Calculated properties

According to DFT (LDA), OP2Zr2 (#12) (-2% biaxial strain in the (100) plane) has a theoretical band-gap energy of 0.00 eV.
According to DFT (LDA), YRhTe (F-43m) has a minimum optical phonon frequency ω_min at the Γ point (imaginary modes negative) of 150.4 cm⁻¹.
At the OFR2 level, AlCuHg2S4 (#121) shows an electron effective mass m* of 0.08 m_0.
At the PET-OMAD-S (machine-learned potential) level, LiVTe2 (P63/mmc) (+1% biaxial strain in the (0001) plane) shows a minimum optical phonon frequency ω_min at the Γ point (imaginary modes negative) of 46.10 cm⁻¹.
In experiments on unstrained KO3Ta (Pm-3m), the smallest direct gap is 4.35 eV (single crystal, spectroscopic ellipsometry). According to DD-RSH-CAM, perovskite KO3Ta (+3.6% shear strain between [001] and [110]) has a theoretical E_g (direct) of 5.174 eV.
At the SevenNet-l3i5 (machine-learned potential) level, GeMoSi (#12) shows a shear modulus (VRH average) of 80.63 GPa, an aggregate Young's modulus Y (VRH) of 212.3 GPa, a Poisson's ratio (Hill) of 0.317, a longitudinal sound velocity v_l (polycrystalline) of 6.337 km s⁻¹, a v_t (polycrystal) of 3.282 km s⁻¹ and a θ_D from elastic constants of 448.1 K.
At the DFT-r2SCAN level, Sn2Te2SeS (Pm) shows an E_f of -0.24 eV per atom.
At the PET-OMat-S (machine-learned potential) level, CaH6LuNa (#174) (-1.5% biaxial strain in the (0001) plane, other dimensions held) shows an E_strain of 1.879 meV/atom and a mean in-plane stress σ_∥ (positive = tensile) of -1.860 GPa.
At the vdW-DF-C09 level, Ge2I6Sr (#12) shows a volume of 36.6 A^3/atom.
At the SevenNet-0 (machine-learned potential) level, Cu2MnSeSnTe3 (#8) shows a shear modulus (VRH average) of 11.29 GPa, an aggregate Young's modulus Y (VRH) of 31.34 GPa, a Poisson's ratio (Hill) of 0.388, a longitudinal sound velocity v_l (polycrystalline) of 3.324 km s⁻¹, a v_t (polycrystal) of 1.424 km s⁻¹ and a θ_D from elastic constants of 157.0 K.
At the PET-OMAD-S (machine-learned potential) level, C2SSeY4 (#187) shows a C44 of 75.44 GPa, a Poisson's ratio (Hill) of 0.219, a longitudinal sound velocity v_l (polycrystalline) of 6.122 km s⁻¹, a v_t (polycrystal) of 3.672 km s⁻¹ and a θ_D from elastic constants of 452.5 K.
Experiment gives BeSe (F-43m) a = 5.139 Å (sphalerite, 298 K) and a density of 4.315 g/cm³ (sphalerite). At the DFT-r2SCAN level, zinc-blende BeSe (#216) shows a lattice parameter a of 5.162 Å, a volumetric mass density of 4.248 g/cm3, an average nearest-neighbor distance ⟨d_NN⟩ of 2.235 Å and a mean interatomic distance between beryllium and its 4 nearest neighbouring atoms of 2.235 Å.